DFT results

Q: What does rev-vdW-DF2 give for demicheleite-(I) (BiSI) (space group Pnma)?
A: The calculated least direct gap is 1.67 eV.
Experiment gives it a smallest direct gap of 1.63 eV (room-temperature photoluminescence peak).

Task: estimate the hybrid DFT (HSE06) result for monoclinic KSeO<sub>2</sub>F (space group #7).
Answer: calculated least direct gap 3.97 eV

Task: estimate the hybrid DFT (HSE06) result for tetragonal LiCeNS (space group #129).
Answer: calculated least direct gap 2.44 eV

Q: What does hybrid DFT (HSE06) give for olivine-type Ca<sub>2</sub>GeS<sub>4</sub>?
A: The calculated least direct gap is 3.74 eV.

Task: estimate the hybrid DFT (HSE06) result for hexagonal Na<sub>2</sub>LiP (space group #194).
Answer: calculated least direct gap 1.54 eV

Q: What does hybrid DFT (HSE06) give for Ba2OTe (space group P4/nmm)?
A: The calculated least direct gap is 2.65 eV.
In experiments on it, the band gap is 2.93 eV (single crystal, optical absorption edge).

Task: estimate the hybrid DFT (HSE06) result for tetragonal ThSeS (space group #131).
Answer: calculated least direct gap 2.85 eV, density 7.19 g/cm³ and energy above competing phases 98 meV/atom

Task: estimate the hybrid DFT (HSE06) result for monoclinic BiOI (space group #12).
Answer: calculated least direct gap 2.34 eV
Experimentally, BiOI (P4/nmm) has a smallest direct gap of 1.94 eV (298 K, optical absorption).

Task: estimate the hybrid DFT (HSE06) result for RbZnP (space group P63/mmc).
Answer: calculated least direct gap 1.42 eV

Q: What does r2SCAN+rVV10 give for monoclinic CaGeP<sub>2</sub>S<sub>6</sub> (space group #4)?
A: The calculated least direct gap is 2.53 eV.

Task: estimate the hybrid DFT (HSE06) result for orthorhombic RbCu<sub>2</sub>TaS<sub>4</sub> (space group #28).
Answer: calculated least direct gap 3.24 eV

Q: What does hybrid DFT (HSE06) give for tetragonal KNa<sub>2</sub>BN<sub>2</sub> (space group #139)?
A: The calculated least direct gap is 3.57 eV.

Q: What does hybrid DFT (HSE06) give for hexagonal LiCl (space group #194)?
A: The calculated least direct gap is 7.74 eV.
Experimentally, LiCl (rock salt, Fm-3m) has a band gap of 9.4 eV (mostly low-temperature values).

Q: What does hybrid DFT (HSE06) give for hexagonal KBaP (space group #194)?
A: The calculated least direct gap is 1.60 eV.

Q: What does hybrid DFT (HSE06) give for trigonal CaMn<sub>2</sub>P<sub>2</sub> (space group #164)?
A: The calculated least direct gap is 2.09 eV.

Q: What does hybrid DFT (HSE06) give for 2H-MoTe2 (space group P63/mmc)?
A: The calculated least direct gap is 1.40 eV.
In experiments on MoTe2 (P63/mmc), the smallest direct gap is 1.06 eV (roughly, as the A exciton's energy, at an unstated temperature, by spectroscopic ellipsometry, on exfoliated multilayer flakes).

Task: estimate the hybrid DFT (HSE06) result for tetragonal Cd<sub>2</sub>SiO<sub>4</sub> (space group #139).
Answer: calculated least direct gap 3.72 eV, density 7.22 g/cm³ and energy above competing phases 284 meV/atom

Task: estimate the hybrid DFT (HSE06) result for orthorhombic Rb<sub>2</sub>CuAlSb<sub>2</sub> (space group #59).
Answer: calculated least direct gap 0.69 eV

Task: estimate the hybrid DFT (HSE06) result for tetragonal Li<sub>2</sub>B<sub>4</sub>O<sub>7</sub> (space group #110).
Answer: calculated least direct gap 8.10 eV
Measurements on it find an optical gap of 7.3 eV (absorption edge).

Q: What does hybrid DFT (HSE06) give for trigonal Al<sub>5</sub>AsO<sub>9</sub> (space group #147)?
A: The calculated least direct gap is 6.02 eV.

Task: estimate the hybrid DFT (HSE06) result for orthorhombic Li<sub>4</sub>SiS<sub>4</sub> (space group #62).
Answer: calculated least direct gap 4.39 eV

Task: estimate the hybrid DFT (HSE06) result for tetragonal CaHBr (space group #129).
Answer: calculated least direct gap 5.19 eV

Task: estimate the hybrid DFT (HSE06) result for trigonal MgPtI<sub>6</sub> (space group #162).
Answer: calculated least direct gap 1.77 eV

Q: What does hybrid DFT (HSE06) give for orthorhombic LiBO<sub>2</sub> (space group #26)?
A: The calculated least direct gap is 8.44 eV, the density is 2.89 g/cm³ and the energy above competing phases is 73 meV/atom.
When LiBO2 (P21/c) is measured, the optical gap is 7.56 eV (vacuum-UV transmission cutoff) and the density is 2.18 g/cm³.